Calculated properties

Calculations on rhombohedral ordered Sn0.25Ge0.75 (R3m) with DFT (r2SCAN) yield a DOS near EF (about ±0.2 eV) of 0.035 states/eV per atom. With WC, we obtain for cubic trinickel aluminide (Fm-3m) a DOS near EF (about ±0.2 eV) of 0.734 states/eV per atom and an average electron speed at the Fermi level of 2.935 10⁵ m/s. With DFT (PBEsol), we obtain for W2Ru3Al (P4/mmm) a DOS near EF (about ±0.2 eV) of 0.813 states/eV per atom, a ħω_p (directional average) of 6.434 eV, an ab-plane unscreened plasma frequency of 7.166 eV, a free-carrier plasma energy in the c direction of 4.635 eV, a direction-averaged resistivity scaling figure of merit (ρ0λ) of 6.797 10⁻¹⁶ Ω m² and an in-plane ρ0 × λ (⊥ c) of 5.517 10⁻¹⁶ Ω m². With optB88-vdW, we obtain for cubic PtRh (Pm-3m) a DOS near EF (about ±0.2 eV) of 1.698 states/eV per atom and an average electron speed at the Fermi level of 3.267 10⁵ m/s. With HSE12s+SOC, we obtain for trigonal C2Si2TiW3 (P3m1) a DOS near EF (about ±0.2 eV) of 0.342 states/eV per atom. Calculations on cubic AuCuMgZn (F-43m) (lattice fixed to that of AuAgCuZn) with SCAN+rVV10 yield a DOS near EF (about ±0.2 eV) of 0.251 states/eV per atom and an average electron speed at the Fermi level of 12.97 10⁵ m/s. Calculations on FeB (Cmcm) with r2SCAN+rVV10 yield a DOS near EF (about ±0.2 eV) of 0.468 states/eV per atom, an average electron speed at the Fermi level of 3.902 10⁵ m/s, a spin polarisation near the Fermi level of -48.64 % and a largest local magnetic moment (spin contribution) of 2.033 Bohr magnetons. Measurements on FeB (Pnma) find an ordered moment of 1.1 μB (for Fe, 4 K, magnetisation). Calculations on trigonal ordered Sn0.5Si0.5Pb3 (P3m1) with DFT (r2SCAN) yield a DOS near EF (about ±0.2 eV) of 0.301 states/eV per atom. Calculations on NiAl5 (C2/m) with DFT (PBEsol) yield a DOS near EF (about ±0.2 eV) of 0.387 states/eV per atom, a VRH shear modulus G of 45.29 GPa, a VRH-averaged elastic modulus E of 119.1 GPa, a ħω_p (directional average) of 7.408 eV, a direction-averaged resistivity scaling figure of merit (ρ0λ) of 9.011 10⁻¹⁶ Ω m² and a νH of 0.315. With optB88-vdW, we obtain for BaCaIr2Ge6 (Amm2) a DOS near EF (about ±0.2 eV) of 0.374 states/eV per atom. With hybrid DFT (HSE06), we obtain for Hf2GaC (R3m) a DOS near EF (about ±0.2 eV) of 0.191 states/eV per atom and an average electron speed at the Fermi level of 7.521 10⁵ m/s. With DFT (PBEsol), we obtain for tetragonal AlHf3In2 (P4/mmm) a DOS near EF (about ±0.2 eV) of 0.688 states/eV per atom, a VRH shear modulus G of 61.36 GPa, a VRH-averaged elastic modulus E of 155.6 GPa, a second-order elastic constant C11 of 192.5 GPa, a second-order elastic constant C12 of 67.20 GPa and a second-order elastic constant C13 of 78.58 GPa. With hybrid DFT (HSE06), we obtain for orthorhombic Au2InSnSr (Imm2) a DOS near EF (about ±0.2 eV) of 0.403 states/eV per atom. Calculations on Sn2Si7C (R3m) (+1.5% biaxial strain in the (0001) plane, other dimensions held) with hybrid DFT (HSE06) yield a DOS near EF (about ±0.2 eV) of 0.035 states/eV per atom, an elastic strain energy of 6.266 meV atom⁻¹ and a mean in-plane stress (negative in compression) of 3.177 GPa. With rMS-RPBEl, we obtain for rhombohedral AuPd2SbSn2 (R-3m) (remark: doubtful) a DOS near EF (about ±0.2 eV) of 0.431 states/eV per atom. With hybrid DFT (HSE06), we obtain for monoclinic ordered Zr0.25Ti0.75Si (Cm) a DOS near EF (about ±0.2 eV) of 0.241 states/eV per atom.